Calculated properties

| Crystal | Symmetry | Theory | Bulk modulus K [GPa] | lab value |
|---|---|---|---|---|
| pseudobrookite cobalt dititanate | - | r²SCAN+U | 188 | - |
| CaZrSb | P4/nmm | r²SCAN+rVV10 | 66 | - |
| La$_2$Y$_3$Ga$_4$ | P2$_1$/c | r²SCAN | 60 | - |
| TaNi2Zn | Fm-3m | r²SCAN | 209 | - |
| Ni6ZnGe | P-6m2 | r²SCAN | 201 | - |
| Y8CuAl2 | C2/m | r²SCAN | 48 | - |
| MgSn(AsO$_4$)$_2$ | C2/m | r²SCAN | 78 | - |
| Ca$_3$CuGa$_3$Si$_2$ | P$\bar{6}$2m | r²SCAN | 64 | - |
| TiNb$_2$Mo | Fm$\bar{3}$m | r²SCAN | 173 | - |
| Y$_4$MgAg$_2$Au | R$\bar{3}$m | r²SCAN | 67 | - |
| LaAsO$_3$ | R3m | r²SCAN | 49 | - |
| OsO4 | I-42m | r²SCAN+rVV10 | 16 | - |
| Y$_3$RhSe$_2$ | Immm | r²SCAN | 76 | - |
| inverse spinel nickel(II) aluminate | Imma | r²SCAN+U | 208 | - |
| V$_{12}$MoGe$_3$ | Pmmm | r²SCAN | 199 | - |
| AlV$_4$S$_8$ | F$\bar{4}$3m | r²SCAN | 82 | - |
| tungsten digermanide | Pnma | r²SCAN | 185 | - |
| La$_3$Si$_2$O$_7$Cl$_3$ | P2$_1$ | r²SCAN | 85 | - |
| La$_9$Sn$_3$C$_2$ | P$\bar{3}$m1 | r²SCAN | 48 | - |
| La$_2$Ni$_3$PdGa$_2$ | P3m1 | r²SCAN | 90 | - |
| C$_{18}$H$_{13}$NO | C2/c | r²SCAN+rVV10 | 12 | - |
| Y$_3$RhIn$_3$Ge$_2$ | P$\bar{6}$2m | r²SCAN | 90 | - |
| nickel monoaluminide | C2/m | r²SCAN | 169 | NiAl (Pm-3m): bulk modulus 158 GPa |
| dilithium chromate | R$\bar{3}$ | r²SCAN | 50 | - |